DFT results

crystal & space group & system & functional & remark & result & experiment \\
\hline
Hf2PdSb3 & P-4m2, No. 115 & - & DFT (LDA) & - & density of states within about 0.4 eV of the Fermi level 0.520 states/eV per atom & - \\
NiZn2 & P-3m1 & - & DFT-HSE06 & - & formation energy -0.1 eV/atom & - \\
Hf2ZrRh & P4/mmm & - & rSCAN & - & density of states within about 0.2 eV of the Fermi level 0.907 states/eV per atom & - \\
HfTaPt10 & C2/m, No. 12 & -3% biaxial strain in the (001) plane & DFT-r2SCAN & - & volume 15 Å³/atom & - \\
baddeleyite-type titania & P21/c, No. 14 & +3% biaxial strain in the (001) plane & DFT-HSE06 & doubtful: it relaxed to a cell whose proportions differ from the given one's by over 8% & calculated smallest direct gap 4.310 eV; energy relative to the unstrained cell -13.50 meV/atom; mean in-plane stress, positive in tension -3.740 GPa & unstrained TiO2 (anatase, I41/amd): smallest direct gap = 3.5 eV \\
SrCa2PbTe4 & P2/m & - & DFT-r2SCAN & - & lattice constant a 7.963 Å; lattice constant b 4.599 Å; lattice constant c 7.994 Å; density 5.325 g/cm³; mean distance to the nearest neighbour 3.227 Å; β of the conventional cell 109.4 ° & - \\
LiBa2AgAs2 & P-6m2, No. 187 & on the lattice of LiBa2AgP2 & DFT-r2SCAN & - & calculated smallest direct gap 0.877 eV & - \\
zircon-type scandium vanadate & - & - & DFT-r2SCAN & - & volume 12 Å³/atom & volume = 11.72 Å³/atom (diffraction) \\
Sr3Al2O6 (tristrontium aluminate) & I4/mmm, No. 139 & - & DFT-PBEsol & - & hole mass (harmonic mean over directions) 1.054 m_e; shear modulus (Hill average) 73.70 GPa; Young's modulus (Hill average) 186.1 GPa; elastic constant C11 206.2 GPa; elastic constant C12 139.9 GPa & - \\
Pb2SiS4 (lead thiosilicate) & Ama2, No. 40 & - & DFT-PBEsol & - & transverse speed of sound in a polycrystal 1.600 km/s; elastic Debye temperature 185.3 K & - \\
Pt6InGe & P4/mmm, No. 123 & - & DFT-HSE06 & - & bulk modulus 229 GPa & - \\
CuAg & P6/mmm, No. 191 & on the lattice of CuIn & SOGGA & without LO-TO splitting & highest zone-center phonon frequency 199 cm-1 & - \\
Cu2HgGeS2Te2 & Fmm2 & +1.6% biaxial strain in the (010) plane & DFT-PBEsol & - & volume 24 Å³/atom & - \\
VCrB2 & Amm2, No. 38 & at 10 GPa & DFT-r2SCAN & - & volume 8 Å³/atom & - \\
Ni6Ga4AlIn & I4/mmm & - & DFT-PBEsol & - & density of states within about 0.4 eV of the Fermi level 0.439 states/eV per atom; shear modulus (Hill average) 58.25 GPa; Young's modulus (Hill average) 156.6 GPa; highest zone-centre vibration of the computed cell 267.4 cm⁻¹; energy of mixing from Ni3Ga2Al and Ni3Ga2In in the P4/mmm structure 22.67 meV/atom; Poisson's ratio (Hill average) 0.344 & - \\
Sb3O4Br & P4/mmm & - & mTASK & - & onset of strong absorption (10 per μm) 3.647 eV; reflectance at 589 nm 17.87 %; refractive index at 589 nm 2.464; extinction coefficient at 589 nm 0.000; refractive index at 193 nm 2.495; extinction coefficient at 193 nm 1.449 & - \\
NiAlGe & F-43m, No. 216 & at 8 GPa & DFT-HSE06 & - & density of states within about 0.2 eV of the Fermi level 0.260 states/eV per atom; mean Fermi velocity 11.46 10⁵ m/s & - \\
BeSeO4 (beryllium selenate) & I-4, No. 82 & - & DFT-PBEsol & without LO-TO splitting & highest zone-center phonon frequency 866 cm-1 & - \\
AlBN2 & P-4m2, No. 115 & -4.5% uniaxial strain along [100], other dimensions held & DFT-r2SCAN & - & energy relative to the unstrained cell 34.48 meV/atom; uniaxial stress, positive in tension -31.58 GPa & - \\
MnP-type PtGe & Pnma & +1.5% biaxial strain in the (100) plane & DFT-HSE06 & without LO-TO splitting & highest zone-center phonon frequency 255 cm-1 & - \\
CuSn2 & Fm-3m, No. 225 & - & DFT-HSE06 & without LO-TO splitting & highest zone-center phonon frequency 126 cm-1 & - \\
LaHBr2 & R3m, No. 160 & - & HSE06+D3 & without LO-TO splitting & highest zone-center phonon frequency 1023 cm-1 & - \\
CaSc2Rh3 & P4/mmm, No. 123 & - & DFT-PBEsol & - & volume 17 Å³/atom & - \\
Mg4CdSe5 & R3m, No. 160 & - & DFT-r2SCAN & - & lowest optical phonon at the zone centre (negative if imaginary) 30.11 cm⁻¹; mean lattice thermal conductivity at 300 K 9.075 W/(m K); lattice thermal conductivity across the c axis at 300 K 11.38 W/(m K); mean lattice thermal conductivity at 300 K with a single isotope of each element 9.642 W/(m K) & - \\